Calculated properties

Compound, Space group, measured, Theory, Result
monoclinic Ni3Ca6LiO12, "C2, #5", -, r²SCAN, E_form -2.27 eV per atom
tetragonal ordered Cd0.5Zn0.5Te, "I-42d, #122", -, r²SCAN, bulk elastic modulus 45 GPa
Y2Rh3AuZn2, P4/mmm, -, r2SCAN+rVV10, E_form -0.60 eV per atom
monoclinic ReTiCa2O6 (0 1 0) surface, "P2_1/c, #14", -, r²SCAN, specific surface energy 1.50 J/m^2
cubic BiCdLi, "F-43m, #216", -, r2SCAN+D4, net magnetization 0.00 μB/atom
monoclinic VAgNO5, "C2, #5", -, r2SCAN+U+rVV10, mass density 4.34 g/cc; formation energy ΔE_cp relative to the most competing phases 29 meV/atom
tetragonal WTa2C2, "I4/mmm, #139", -, GGA-PBEsol, net magnetization 0.00 μB/atom
monoclinic AlBO3, "C2/c, #15", AlBO3 (R-3c): volume 7.91 Å³/atom (diffraction), r²SCAN, cell volume per atom 8.0 Å³/atom